Benchmark for PtGeSe (Pca21)

Volume
- calculated, HSEsol: 17.87 Å³/atom
- calculated, rev-vdW-DF2: 18.78 Å³/atom
- calculated, PET-MAD-S 1.6 (machine-learned potential): 18.64 Å³/atom
- calculated, HSE06 hybrid DFT: 18.3 Å³/atom
- calculated, HSE06+D3: 17.63 Å³/atom
- calculated, PET-OMat-S (machine-learned potential): 18.97 Å³/atom
- calculated, r2SCANh: 18.37 Å³/atom
- calculated, r2SCAN+rVV10: 18.37 Å³/atom
- calculated, r2SCAN meta-GGA: 18.57 Å³/atom
- calculated, DFT (PBEsol): 18.22 Å³/atom
- calculated, DFT (PBE): 19.01 Å³/atom
- experiment: 18.24 Å³/atom (diffraction)

Density
- calculated, r2SCAN meta-GGA: 10.33 g/cm³
- calculated, DFT (PBEsol): 10.57 g/cm³
- calculated, DFT (PBE): 10.09 g/cm³
- calculated, r2SCANh: 10.44 g/cm³
- calculated, HSE06 hybrid DFT: 10.48 g/cm³
- calculated, HSEsol: 10.74 g/cm³
- calculated, HSE06+D3: 10.88 g/cm³
- calculated, r2SCAN+rVV10: 10.45 g/cm³
- calculated, rev-vdW-DF2: 10.22 g/cm³
- experiment: 10.57 g/cm³ (X-ray density)